{"formula": "rhombohedral Ti₂Co₃Si₂ (titanium cobalt silicide)", "sg": "R3m", "xc": "DFT-r2SCAN", "formation energy [eV per atom]": -0.67}
{"formula": "orthorhombic TiBeB₂ (titanium beryllium boride)", "sg": "Cmcm", "xc": "DFT-r2SCAN", "density [g/cm³]": 3.93, "energy above competing phases [meV/atom]": 49, "cohesive energy [eV/atom]": 6.00, "states at Fermi level [per eV per atom]": 0.08}
{"formula": "Au6IBr3", "sg": "Cmcm", "xc": "DFT-r2SCAN", "volume [Å³ per atom]": 28.8}
{"formula": "rhombohedral BiAu₃I₆ (bismuth gold iodide)", "sg": "R3̄", "xc": "r2SCAN+rVV10", "magnetic moment [μB per atom]": 0.00}
{"formula": "monoclinic CoBa₂SbO₆", "sg": "C2/m", "xc": "r2SCAN+U", "largest atomic moment [μB]": 2.99, "magnetisation [T]": 0.00, "lead of parallel spins over the best other order [meV per magnetic atom]": -23}
{"formula": "tetragonal CsCuCdSe₂ (cesium copper cadmium selenide)", "sg": "I4̄m2", "xc": "r2SCAN+rVV10", "magnetic moment [μB per atom]": 0.00}
{"formula": "TlTa(BO3)2", "sg": "R-3c", "xc": "DFT-r2SCAN", "volume [Å³ per atom]": 13.2}
{"formula": "rhombohedral TiF3", "sg": "R-3c", "xc": "DFT-r2SCAN", "magnetic moment [μB per atom]": 0.25}
{"formula": "Rb3As7", "sg": "P21", "xc": "r2SCAN+rVV10", "formation energy [eV per atom]": -0.42}
{"formula": "monoclinic Fe₂LiOF₅", "sg": "Cm", "xc": "PBE+U", "largest atomic moment [μB]": 3.73, "magnetisation [T]": 0.00, "lead of parallel spins over the best other order [meV per magnetic atom]": -251}
{"formula": "BaAu", "sg": "Pm-3m", "xc": "DFT-PBE", "volume [Å³ per atom]": 32.5, "observed": "BaAu (Pnma): volume 32.83 Å³/atom (diffraction)"}
{"formula": "orthorhombic intermetallic RbMgPt₄", "sg": "Cmmm", "xc": "DFT-r2SCAN", "volume [Å³ per atom]": 20.3}